With DFT (PBEsol), we obtain for B2 CoGa (Pm-3m) (+0.75% biaxial strain in the (111) plane) a cell volume per atom of 11.5 Å3/atom. Experiment gives unstrained CoGa (Pm-3m) a volume of 11.92 Å³/atom (diffraction). With r2SCAN meta-GGA, we obtain for cubic Pd₃V (Pm-3m, No. 221) (+1% (001) biaxial strain, out-of-plane dimension fixed) a mean nearest-neighbour distance of 2.755 Å, a shortest V–neighbor distance in the first coordination shell of 2.755 Å and a longest V–neighbour distance in the first coordination sphere of 2.769 Å. With rVV10, we obtain for GaNF (C2/m) (remark: doubtful) a cell volume per atom of 18.9 Å3/atom. With PBEsol+SOC, we obtain for tetragonal FeMn₄Ta₅ (P4/mmm, No. 123) (at p = 16 GPa) a DOS near E_F (about ±0.2 eV) of 0.405 states/eV per atom, a maximum local spin moment of 0.779 μB and a magnitude of the largest atomic orbital magnetic moment of 0.031 μB. With HSE06 hybrid DFT, we obtain for monoclinic Hf₄TeSe₃ (C2, No. 5) (under biaxial strain of -0.8% in the (010) plane) a theoretical band gap of 0.00 eV. Calculations on CsPbInCl6 (P312) with DFT (PBEsol) yield a cell volume per atom of 36.0 Å3/atom. With r2SCAN meta-GGA, we obtain for tetragonal Ru₄W (I4/m, No. 87) (in the WAl₄ lattice) a DOS near E_F (about ±0.2 eV) of 1.151 states/eV per atom, an elastic constant C11 of 209.8 GPa, an elastic constant C12 of -10.50 GPa, an elastic constant C13 of 248.7 GPa, an elastic constant C33 of 347.9 GPa and an elastic constant C44 of 167.0 GPa. Calculations on tetragonal Ru₆AgPt (P4/mmm, No. 123) with HSE06 hybrid DFT yield a cell volume per atom of 13.9 Å3/atom. Calculations on SrMoO3 (Imma) (+1.5% uniaxial strain along [001], other dimensions held) with HSE12+SOC (remark: doubtful) yield a DOS near E_F (about ±0.2 eV) of 0.335 states/eV per atom. With DFT (PBEsol), we obtain for rhombohedral Ir₄Sb₄TeS₃ (R3, No. 146) a cell volume per atom of 19.2 Å3/atom. Calculations on Mg2Hg2ZnSe5 (R3m) with HSE06 hybrid DFT yield a theoretical band gap of 0.94 eV. With r2SCAN meta-GGA, we obtain for orthorhombic Al₄Ni₂CoRh (Amm2, No. 38) (remark: doubtful: it includes the strain energy of another functional's geometry) a formation energy per atom of -0.77 eV/atom. With r2SCAN meta-GGA, we obtain for NaNiTi2F11 (C2/m) a maximum local spin moment of 1.780 μB. Calculations on rhombohedral Ni₉ScY₂ (R-3m, No. 166) (at p = 3 GPa) with BEEF-vdW (remark: doubtful: the run may have ended in a false, metastable or unconverged electronic or spin state) yield a DOS near E_F (about ±0.4 eV) of 0.973 states/eV per atom and a maximum local spin moment of 0.000 μB. With HSE06+D3, we obtain for C4H5N3O5 (P-1) (-1.5% biaxial strain in the (001) plane) a theoretical band gap of 3.74 eV. With MACE-MPA-0 (machine-learned potential), we obtain for MnCo2InN (P4/mmm) a wavenumber of the lowest-lying optical phonon at the Brillouin zone centre (negative if imaginary) of 110.8 cm-1. With DD-r2SCANH, we obtain for orthorhombic Mg₂AsN₃ (Cmc2₁, No. 36) (+1.12% shear deformation between [100] and [001]) a theoretical lowest direct bandgap of 5.046 eV and a median of the optical transition energies of 10.32 eV. Calculations on monoclinic Cu₇Pt₅ (Cm, No. 8) (under biaxial strain of -3% in the (001) plane) with DFT (PBEsol) yield a DOS near E_F (about ±0.4 eV) of 0.600 states/eV per atom, a ΔE vs. the undeformed cell of 15.63 meV/atom and an average in-plane stress (σ_xx + σ_yy)/2 (tensile > 0) of -6.897 GPa. Calculations on rhombohedral KB₂AsO₆ (R-3, No. 148) with DD-PBE0 yield a theoretical band gap of 7.38 eV. Calculations on monoclinic Ba₂Si₃O₈ (P2₁, No. 4) (under biaxial strain of +1.5% in the (001) plane) with DFT (PBEsol) yield an average electron effective mass of 0.45 m_e. With PBE0-1/3, we obtain for monoclinic ZnHgMg₂Se₃S (Cm, No. 8) (at p = 1.5 GPa) a theoretical band gap of 3.49 eV. Calculations on trigonal Zn₃As₂ (P-3m1, No. 164) with MACE-MPA-0 (machine-learned potential) yield a cell volume per atom of 19.1 Å3/atom. As measured, Zn3As2 (Pn-3m) has a volume of 19.61 Å³/atom (diffraction). With r2SCAN meta-GGA, we obtain for monoclinic Sr₆AsP₂At₃ (C2/m, No. 12) (remark: doubtful) a m_h* (harmonic average over directions) of 0.807 m_e. With r2SCAN+SOC, we obtain for tetragonal AuPt₅ (P4/mmm, No. 123) a theoretical band gap of 0.00 eV. Calculations on orthorhombic SnSSe (Ima2, No. 46) (Ima2 ordering, 57% unlike pairs) with r2SCANh yield a theoretical band gap of 2.62 eV. In the lab, SnSSe (alloy, P-3m1) shows a band gap of 1.59 eV (nanostructure, diffuse reflectance). With N12, we obtain for CdHg4Se5 (I-4) (-3% biaxial strain in the (001) plane) a cell volume per atom of 28.8 Å3/atom. Calculations on monoclinic Al₂In₃Sb₃As₂ (Cm, No. 8) (under biaxial strain of +1% in the (001) plane) with r2SCAN meta-GGA yield a cell volume per atom of 30.2 Å3/atom. Calculations on Ti2CoCu (I4/mmm) with PET-OMat-S (machine-learned potential) yield a cell volume per atom of 13.9 Å3/atom. Calculations on trigonal ZnHg₅STe₅ (P3m1, No. 156) with Stillinger-Weber (force field) yield a B_0 of 48 GPa. Calculations on tetragonal Ni₅Co₃ (I-4m2, No. 119) with DFT (PBEsol) yield a formation energy per atom of 0.00 eV/atom. With DFT (PBEsol), we obtain for Cs4IrS4 (C2/m) (+3% uniaxial strain along [100]) (remark: not the ground state) a cell volume per atom of 34.2 Å3/atom. With DFT (PBEsol), we obtain for monoclinic PbTiCu₄S₄Se₂ (Cm, No. 8) a cell volume per atom of 20.1 Å3/atom.